AuCl3 (space group P2_1/c), uniaxial strain ε = -1.5% along [100] by r2SCAN+D3(BJ) (remark: doubtful: the cells may differ in a second way, such as a distortion that only some of them made, so their differences needn't come from the stated change) -> calculated minimum vertical band gap 1.514 eV
C4Br4S3 (space group P-1), in the unit cell of C4Cl4S3 by HISS+SOC -> calculated VBM–CBM gap 2.73 eV
La3Ni2N3P2 (space group I4/mmm) by vdW-DF2 -> density of electronic states g(E) within roughly 0.2 eV on either side of the Fermi level 0.322 states/eV per atom
Pb2Mg6Se4Te3S (space group Fmm2), -2% biaxial strain in the (001) plane by HSE06 -> longest Te–neighbour distance in the first coordination sphere 3.055 Å, out-of-plane strain normal to (001) 2.593 %
PuIn3 (space group Pm-3m) by HSE06 (remark: not the ground state) -> V/N 25.1 Å3/atom
TaNiCo2 (space group P4/mmm) by PET-OMat-S (machine-learned potential) -> V/N 12.1 Å3/atom
V3Co2 (space group P4/mmm) by PBEsol -> D_calc 7.603 g/cm^3, average nearest-neighbor distance ⟨dNN⟩ 2.481 Å, lattice parameter a 2.881 Å, unit-cell edge length c 14.24 Å, mean bond length between the Co site and its 8 nearest neighbours 2.484 Å
Ti2TaNbCo4Al4 (space group Cm), -1.5% (001) biaxial strain by PBEsol -> density of electronic states g(E) within roughly 0.4 eV on either side of the Fermi level 0.629 states/eV per atom, elastic strain energy 5.203 meV/atom, half-trace of the in-plane stress tensor (compression negative) -4.097 GPa
BaNdMn2O5 (space group P4/mmm) by PBEsol -> V/N 12.6 Å3/atom
Y2Zn17 (space group R-3m), +1.2% (0001) biaxial strain by BEEF-vdW -> density of electronic states g(E) within roughly 0.4 eV on either side of the Fermi level 0.273 states/eV per atom, elastic strain energy 2.150 meV/atom, half-trace of the in-plane stress tensor (compression negative) 1.944 GPa
Rh3Co2 (space group R-3m) by MACE-MPA-0 (machine-learned potential) -> bulk modulus 244 GPa
RbYbBr3 (space group Pm-3m) by MACE-MPA-0 (machine-learned potential) -> bulk modulus 22 GPa
RbLiCrO4 (space group P63) by r2SCAN -> polycrystalline shear modulus in the Voigt-Reuss-Hill approximation 16.34 GPa, Young's modulus E in the Hill approximation 42.01 GPa, C11 46.44 GPa, C12 22.88 GPa, C13 22.59 GPa
Cu3HgZn (space group C2/c) by PBEsol (remark: without LO-TO splitting) -> highest optical phonon frequency at Γ 212 1/cm
CsInZnSe2 (space group Cmme) by vdW-DF3-opt1 (remark: doubtful: it includes the strain energy of another functional's geometry) -> ΔHf -0.64 eV/atom
SrO (space group P6_3/mmc) by LDA -> reciprocal of the direction-averaged inverse hole effective mass 0.756 mₑ
Ag7Cu3 (space group C2/m), under an applied pressure of 8 GPa by HSE06 -> density of electronic states g(E) within roughly 0.2 eV on either side of the Fermi level 0.222 states/eV per atom
Cs2Te3 (space group Cmc21), -1% uniaxial strain along [100] by SCAN -> CBM effective mass 0.43 mₑ
Ti2CrPt9 (space group P4/mmm) by PBEsol -> ΔHf -0.67 eV/atom
ordered In0.4Ga0.6N (space group R3m) by r2SCAN -> calculated minimum vertical band gap 0.514 eV [measured: In0.4Ga0.6N (alloy, P63mc): band gap 2.05 eV (film, optical transmission)]
L12 Pt3Ag (space group Pm-3m), +1% uniaxial strain along [110] by EAM (force field) -> elastic strain energy 0.850 meV/atom, uniaxial stress (tension positive) 1.763 GPa
ReTe2 (space group Pa-3) by PBEsol (remark: doubtful: it includes the strain energy of another functional's geometry) -> ΔHf 0.22 eV/atom
Ti3Ru2Ir (space group I4/mmm) by TPSS -> density of electronic states g(E) within roughly 0.4 eV on either side of the Fermi level 0.905 states/eV per atom
TiMnRu2 (space group P4/mmm) by PBEsol -> magnetic moment 0.78 μ_B/atom
NiAgSn2 (space group P21/m), -3% uniaxial strain along [010] by PBEsol -> lattice parameter a 5.571 Å, cell length b 3.939 Å, unit-cell edge length c 7.247 Å, D_calc 9.001 g/cm^3, average nearest-neighbor distance ⟨dNN⟩ 2.657 Å, distance from tin to the closest atom in its first coordination shell 2.641 Å
C4Se6 (space group P2_1/c) by rVV10 -> ΔHf 0.56 eV/atom
TiMo6 (space group Fmmm) by EAM (force field) -> bulk modulus 230 GPa
HoBi2O4Cl (space group P4/mmm) by LDA+U+SOC -> calculated VBM–CBM gap 1.16 eV
MgAu2F12 (space group P-4m2) by r2SCAN+D3(BJ) -> V/N 15.0 Å3/atom
ZrV2WN2 (space group I-4m2) by GAM (remark: doubtful: it includes the strain energy of another functional's geometry) -> ΔHf -0.32 eV/atom
brookite (TiO2), -1.5% (001) biaxial strain by CHGNet 0.3.0 (machine-learned potential) -> V/N 10.9 Å3/atom [measured: unstrained TiO2 (Pbca): volume 10.72 Å³/atom (diffraction)]
Hf2CoIn (space group P4/mmm) by WC -> density of electronic states g(E) within roughly 0.2 eV on either side of the Fermi level 1.033 states/eV per atom, mean magnitude of the group velocity on the Fermi surface 2.550 10⁵ m/s, spin polarization P close to the Fermi level 1.62 %, largest atomic spin magnetic moment 0.850 μB